Compound	Space group	Case	Functional	Remark	Result	experiment
PbVO5SeF	Pbca, No. 61	-	LAK	-	computed Eg (direct) 3.16 eV	-
Cr2GaC	P63/mmc	-	BEEF-vdW	-	bulk modulus K 155 GPa	bulk modulus 188 GPa (MAX phase)
rock-salt SrS	Fm-3m	-	MS2	-	ΔEf -2.31 eV/atom	formation enthalpy -113.1 kcal/mol (298 K)
jacobsite (Fe2MnO4)	-	-	r²SCAN0	-	C33 248 GPa; C44 95.0 GPa; C66 95.0 GPa	-
B2 CsCl	-	on the r2SCAN+rVV10 structure	r²SCAN+rVV10 with independent particles and r²SCAN+rVV10's gap, where absorption reaches 1 per μm	-	computed optical gap 5.85 eV	band gap 8.3 eV
ilmenite TiMgO3	-	-	RPBE	-	highest phonon frequency as q → 0 including the nonanalytic term 765 1/cm	-
Ni2ZrSn	Fm-3m	-	vdW-DF2	-	mean atomic volume 16.9 Å3/atom	volume 15.38 Å³/atom (diffraction)
zinc-blende ZnS	F-43m, No. 216	-	B3LYP	-	TO phonon frequency at Γ 255 1/cm	zone-centre TO phonon 282 cm⁻¹ (zincblende)
1T-TiSe2	P-3m1, No. 164	-	r²SCAN+D4	-	polycrystalline shear modulus G 23.3 GPa; orientation-averaged Young's modulus 56.8 GPa; isotropic Poisson's ratio 0.220; C11 117 GPa; C12 26.1 GPa; C13 10.3 GPa	C11 120 GPa (trigonal, single crystal, inelastic neutron scattering), C12 42 GPa
Cd2EuP2	P-3m1, No. 164	-	optB88-vdW	-	magnetization M 1.40 Bohr magnetons per atom	saturation moment per atom 1.38 μB (trigonal CaAl2Si2-type, 1.8 K, magnetometry)
TaAgO3	R3c, No. 161	-	r²SCAN+rVV10	-	ΔEf -2.27 eV/atom	-
Ta2MgBa3O9	P-3m1, No. 164	-	rVV10	-	ΔEf -3.25 eV/atom	-
BSb	F-43m, No. 216	-	B3LYP	-	mean atomic volume 18.5 Å3/atom	-
terbium iron garnet (Fe5Tb3O12)	-	-	DFT (r2SCAN)	-	unit cell dimension a 12.372 angstrom	a = 12.45 Å (garnet)
zinc-blende CuCl	-	-	LAK	without LO-TO splitting	maximum zone-center phonon frequency (no LO-TO splitting) 120 1/cm	highest zone-centre phonon 173 cm⁻¹ (single crystal, 80 K, Raman)
CsCl-type CdTm	-	-	DFT (r2SCAN)	-	unit cell dimension a 3.668 angstrom	a = 3.66 Å
VPbO3Cl	Pnma, No. 62	-	r²SCAN+D3	-	ΔEf -2.10 eV/atom	-
Li6Rb5B11O22	C2, No. 5	-	PBE0	-	computed Eg (direct) 6.94 eV	-
Ba3Zr2S7	P42/mnm	-	hybrid DFT (HSE06)	-	ΔEf -2.10 eV/atom	-
Tl3VS4	I-43m	-	BEEF-vdW	-	computed band gap 1.97 eV	band gap 1.76 eV (cubic, photoconductivity)
A15 Nb3Ge	-	-	revPBE	-	sound velocity, longitudinal 5.37 km s⁻¹; transverse acoustic velocity 2.56 km s⁻¹; Debye temperature 331 K	longitudinal speed of sound 5.78 km/s (300 K), transverse speed of sound 2.9 km/s (300 K), Debye temperature 302 K (calorimetric, crystalline, low-temperature limit)
TiP-type MoC	-	-	SCAN	-	ΔEf 0.13 eV/atom	MoC (phase not stated): formation enthalpy -2 kcal/mol (298 K)
cubic Laves phase Al2La	Fd-3m, No. 227	-	AM05	-	polycrystalline shear modulus G 49.8 GPa; orientation-averaged Young's modulus 122 GPa; isotropic Poisson's ratio 0.221; C11 151 GPa; C12 33.8 GPa; C13 33.8 GPa	C11 144 GPa
RhTi	P4/mmm, No. 123	-	SCAN	-	magnetization M 0.00 Bohr magnetons per atom	-